ordered PbSe0.5Te0.5 (C2/m) by HSE06 => calculated Eg 0.97 eV [observed: PbSe0.5Te0.5 (alloy, Fm-3m): band gap 0.3 eV (300 K, optical gap)]
LiPbRhTi (F-43m), in the LiZrRhPb lattice by DD-r2SCANH => calculated Eg 1.19 eV
ThCr2Si2-type GdIr2Si2, -2% (001) biaxial strain by HSE06 => calculated Eg 0.00 eV
BiClI2Zn3 (Pm) by r2SCAN+D4+SOC => calculated Eg 0.47 eV
O6PbSr2Ti (C2/m) by HSE06 => calculated Eg 3.21 eV
SrAl2O4 (P21/m) by r2SCAN => calculated Eg 5.24 eV [observed: SrAl2O4 (P21): optical gap 6.5 eV (onset of fundamental absorption in VUV spectra)]
HgPb2S4Sn (Pmm2) by HISS => calculated Eg 0.00 eV
Ba2N2Te (C2/m) by HISS (remark: doubtful) => calculated Eg 0.24 eV
AgAlSe2 (P3m1), -0.5% (0001) biaxial strain by r2SCAN => calculated Eg 1.44 eV [observed: unstrained AgAlSe2 (I-42d): band gap 2.5 eV]
Ag4CdCu (C2/m) by HISS => calculated Eg 0.00 eV
K2NaNbO4 (I-4) by HSE06 => calculated Eg 5.50 eV
HfW2TiO8 (Cmmm) by r2SCAN => calculated Eg 0.00 eV